r2SCAN predicts that cubic Re in No. 229 has a net magnetic moment of 0.0 μB/atom. r2SCAN gives tetragonal AlOsO$_{4}$ in No. 113 a volume of 10 Å³/atom. r2SCAN+rVV10 predicts that hexagonal AsF$_{5}$ (10$\bar{1}$0) in No. 194 has a surface energy of 0.1 J/m2. r2SCAN gives tetragonal Hf$_{2}$TaC$_{2}$N in No. 129 a density of 13.61 g/cm³, an energy above competing phases of 38 meV/atom, a cohesive energy of 8.03 eV/atom and a states at Fermi level of 0.28 per eV per atom. r2SCAN+rVV10 predicts that cubic AsTe$_{3}$ (211) in No. 230 has a surface energy of 0.3 J/m2. r2SCAN+rVV10 predicts that cubic Pt$_{2}$TeSe$_{4}$ in No. 227 has a volume of 25 Å³/atom. r2SCAN gives V3WFe8Ga4 in Pm-3m a density of 8.93 g/cm³, an energy above competing phases of 43 meV/atom, a cohesive energy of 4.54 eV/atom and a states at Fermi level of 0.37 per eV per atom. r2SCAN+rVV10 gives triclinic CaAl$_{2}$TaS$_{6}$ in No. 2 a net magnetic moment of 0.0 μB/atom. r2SCAN+rVV10 gives monoclinic CuTiO$_{2}$(TeO$_{3}$) in No. 14 a formation energy of -1.9 eV/atom. r2SCAN gives rhombohedral UNb$_{3}$ in No. 166 a volume of 19 Å³/atom. the RPA on the bulk modulus (on r2SCAN's orbitals) predicts that YAlO3 in Pnma has a bulk modulus by the RPA of 210 GPa. In experiments on it, the bulk modulus is 192 GPa (isothermal equation of state from diffraction to 8.8 GPa). r2SCAN predicts that monoclinic CaIn$_{2}$TiO$_{6}$ in No. 4 has a computed least direct gap of 3.28 eV.